First-principles data

Al3As2Sb [P3m1, No. 156], (0001) plane strained biaxially by -0.5% by PBEsol -> hole eff. mass (directional harmonic avg.) 0.270 m_0, E_strain 0.584 meV/atom, average of the two in-plane principal stresses (tension taken as positive) -0.716 GPa
TiRuNi2Si8 [P2/m, No. 10], P = 6 GPa by r2SCAN -> density of states within about 0.4 eV of the Fermi energy 0.237 states/eV per atom
MgHgZnTe3 [P3m1, No. 156], (0001) plane strained biaxially by -4.5% by PBE -> E_strain 30.98 meV/atom, average of the two in-plane principal stresses (tension taken as positive) -3.413 GPa
cubic BaF2 [Fm-3m] by GW (G₀W₀@PBE) -> calculated smallest valence-to-conduction band gap at the same k-point 9.538 eV [observed: smallest direct gap = 11.0 eV (fluorite, single crystal, Γ15-Γ1 interband transition, above exciton peak, reflection spectra)]
CrTiZrN3 [P3m1, No. 156] by MACE-MPA-0 (machine-learned potential) -> modulus of rigidity (Hill average) 115.8 GPa, E_VRH 299.5 GPa, elastic modulus C11 389.9 GPa, elastic modulus C12 161.3 GPa, elastic modulus C13 173.0 GPa, elastic modulus C33 383.9 GPa
BaCaOS [R3m, No. 160] by PBE (remark: doubtful: the cell is unstable against strain in DFT) -> elastic modulus C11 47.56 GPa, elastic modulus C12 80.79 GPa, elastic modulus C13 35.12 GPa, elastic modulus C33 107.1 GPa, elastic modulus C44 20.68 GPa
VNbO4 [I-4m2, No. 119], AFM, alternating (001) planes by PBE -> calculated E_gap 0.00 eV
Sc3GaAl2N6 [P3m1] by optB88-vdW (remark: doubtful: it includes the strain energy of another functional's geometry) -> formation energy per atom -1.55 eV atom⁻¹
HfZrO4 [P-4m2], +3.38% shear strain between [110] and [001] by HSE06@PBE -> calculated smallest valence-to-conduction band gap at the same k-point 6.365 eV
aluminum [R-3c, No. 167] by PBEsol -> average volume per atom 16.7 Å³/atom [observed: Al (Fm-3m): volume = 16.41 Å³/atom (diffraction)]
HfGeSi4N8 [R3m, No. 160], (10-10) plane strained biaxially by -3% by optB88-vdW -> calculated E_gap 1.59 eV
Sr2HfSnO6 [Fm-3m] by GW (G₀W₀@PBE) -> calculated E_gap 5.32 eV
L10 NiPt [P4/mmm] by BLYP -> calculated E_gap 0.00 eV [observed: Pt0.5Ni0.5 (alloy, disordered fcc, Fm-3m): band gap = 0 eV (a metal, no gap)]
CrTiN2 [P4/mmm, No. 123], uniaxially strained by -1% along [001] by PET-OMat-S (machine-learned potential) -> E_strain 1.269 meV/atom, σ (uniaxial, tension positive) -4.657 GPa
CaCu2O4 [I41/a, No. 88], biaxially strained by -4.5% in the (001) plane, cell otherwise fixed by PBEsol -> E_strain 39.65 meV/atom, average of the two in-plane principal stresses (tension taken as positive) -13.78 GPa
Ti6NiZn [Pm-3, No. 200] by PBE -> density of states within about 0.2 eV of the Fermi energy 1.353 states/eV per atom